Simulation summary

According to DFT-PBEsol, LiRuIn2 (Fm-3m, #225) (compare: mixture) has a volume in PBEsol of 16.58 Å³ per atom and a formation energy in PBEsol of -0.162 eV per atom. Experimentally, LiRuIn2 (Fm-3m) has a volume of 16.69 Å³/atom (diffraction).
According to DFT-PBEsol, ScCuSn (P63mc, #186) (compare: structure) has a volume in PBEsol of 18.52 Å³ per atom and a formation energy in PBEsol of -0.591 eV per atom.
According to DFT-PBEsol, SrPtGe (Pnma, #62) (compare: structure) has a volume in PBEsol of 20.98 Å³ per atom and a formation energy in PBEsol of -0.812 eV per atom.
At the DFT-PBEsol level, CsCl-type CaPd (compare: elements) shows a volume in PBEsol of 20.85 Å³ per atom and a formation energy in PBEsol of -0.616 eV per atom.
At the DFT-PBEsol level, CaF2-type PtGa2 (compare: mixture) shows a volume in PBEsol of 17.29 Å³ per atom and a formation energy in PBEsol of -0.579 eV per atom. In the lab, it shows a volume of 17.21 Å³/atom (diffraction).
According to DFT-PBEsol, Co3B (Pnma) (compare: mixture) has a volume in PBEsol of 9.02 Å³ per atom, a formation energy in PBEsol of -0.222 eV per atom and a largest moment on an atom in PBEsol of 1.19 μB. When it is measured, the volume is 9.54 Å³/atom (diffraction).
At the DFT-PBEsol level, CsCuCd2Te3 (Ama2, #40) (compare: mixture) shows a volume in PBEsol of 33.60 Å³ per atom and a formation energy in PBEsol of -0.448 eV per atom.